First-principles data

[PBEsol] Pb4ZnS2Te3 (space group R3m, no. 160) (remark: without LO-TO splitting): highest-frequency Γ mode without LO–TO splitting = 215 cm⁻¹
[PBEsol] Mg2CdHgTe4 (space group Pm, no. 6) (remark: doubtful): average ε∞ = 7.979, static refractive index n(0) averaged over directions = 2.825
[r2SCAN] GeSi2 (space group I4_1/amd, no. 141) (remark: doubtful: two programs disagree under PBEsol): lattice thermal conductivity parallel to c (300 K) = 50.21 W/m-K, lattice thermal conductivity (κxx + κyy + κzz)/3 at 300 K with one isotope per element = 83.72 W/m-K
[PBEsol] Ba2SrPbTeS3 (space group Pm, no. 6): G_VRH = 22.64 GPa, Young's modulus E in the Hill approximation = 57.52 GPa, frequency of the highest optical mode at Γ in the computed cell = 214.5 cm⁻¹, energy of mixing ΔE_mix (reference states: Ba2SrPbTe4 and Ba2SrPbS4, both in space group P2/m) = 25.85 meV atom⁻¹, ν (Hill average) = 0.271, longitudinal wave speed cL in a polycrystal = 3.696 km/s
[HSE06] Na4InI5 (space group Immm, no. 71), on the lattice of Na4AgI5 (remark: without LO-TO splitting): highest-frequency Γ mode without LO–TO splitting = 168 cm⁻¹
[PBEsol] BaSiN2 (space group Cmce, no. 64): computed direct band gap = 3.084 eV; vs lab value: optical gap 4.1 eV (roughly, at an unstated temperature)
[r2SCAN] KInS3 (space group Cmc2_1, no. 36): lowest optical phonon frequency at Γ (imaginary shown as negative) = -38.08 cm⁻¹
[PBEsol] MoTaNbAl9 (space group Fmm2, no. 42): resistivity ρ at 300 K = 79.1 micro-ohm cm
[r2SCAN+D3(BJ)] MgZnPb2Br8 (space group C2/m), -1.5% uniaxial strain along [010]: computed direct band gap = 3.373 eV
[HISS] PtRhCuAl3 (space group Pmm2, no. 25): computed energy gap = 0.00 eV
[PBEsol] TaIrSi (space group F-43m, no. 216), -4.5% uniaxial strain along [111], other dimensions held (remark: without LO-TO splitting): highest-frequency Γ mode without LO–TO splitting = 336 cm⁻¹
[PBEsol] Nb2MoZn (space group P4/mmm, no. 123), -1.5% uniaxial strain along [110]: V/N = 15.9 Å³/atom
[PBEsol] Mn3Si (space group P6_3/mmc, no. 194), on the lattice of Mn3Ge: lowest optical phonon frequency at Γ (imaginary shown as negative) = 140.2 cm⁻¹
[PET-OMat-S (machine-learned potential)] CaCdO2 (space group P4/mmm, no. 123): lowest optical phonon frequency at Γ (imaginary shown as negative) = 123.6 cm⁻¹
[LDA] RbBrCl2 (space group P6_3/mmc, no. 194): enthalpy of formation = -1.27 eV atom⁻¹; vs lab value: RbBrCl2 (phase not stated): formation enthalpy -116.2 kcal/mol (298 K)
[r2SCAN] Al3PSb2 (space group Imm2): lowest optical phonon frequency at Γ (imaginary shown as negative) = 71.58 cm⁻¹, mean κ_lat (T = 300 K) = 37.94 W/m-K, lattice thermal conductivity (κxx + κyy + κzz)/3 at 300 K with one isotope per element = 38.97 W/m-K
[r2SCAN] SrCuTeF (space group P4/nmm, no. 129): V/N = 20.7 Å³/atom
[r2SCAN] Mg3Hf2TiIr3Ga3 (space group Imm2, no. 44), +3.6% biaxial strain in the (001) plane (remark: without LO-TO splitting): highest-frequency Γ mode without LO–TO splitting = 349 cm⁻¹
[r2SCAN+D3(BJ)] Ba2WO5 (space group Pnma, no. 62), +2.4% uniaxial strain along [100]: average ε∞ = 4.177, static refractive index n(0) averaged over directions = 2.044
[r2SCAN] TiCu2Ga (space group Fm-3m, no. 225): electronic density of states near the Fermi level (within about 0.2 eV) = 0.390 states/eV per atom, mean carrier speed at the Fermi energy = 5.340 10⁵ m/s, Drude plasma energy ħω_p averaged over directions = 4.849 eV, ρ × λ (directional average) = 11.53 10⁻¹⁶ Ω m²
[PBEsol] LaRh2Si2C (space group I4/mmm, no. 139): lowest optical phonon frequency at Γ (imaginary shown as negative) = 99.44 cm⁻¹
[HSE06] Hf2ZrS6 (space group Cm, no. 8), +2% uniaxial strain along [100], other dimensions held: computed direct band gap = 1.973 eV, strain energy per atom = 3.624 meV atom⁻¹, longitudinal stress in uniaxial tension (+) or compression (−) = 2.500 GPa
[optPBE-vdW] K (space group Im-3m, no. 229), +2% biaxial strain in the (001) plane: product of resistivity and electron mean free path in the ab plane = 21.89 10⁻¹⁶ Ω m², (ρλ)_c = 21.96 10⁻¹⁶ Ω m², strain energy per atom = 0.606 meV atom⁻¹, average in-plane stress (tensile positive) = 0.066 GPa
[EAM (force field)] AgNi7 (space group P4/mmm, no. 123): G_VRH = 60.08 GPa, Young's modulus E in the Hill approximation = 158.1 GPa, stiffness matrix element C11 = 253.3 GPa, stiffness matrix element C12 = 63.26 GPa, stiffness matrix element C13 = 118.2 GPa, stiffness matrix element C33 = 180.4 GPa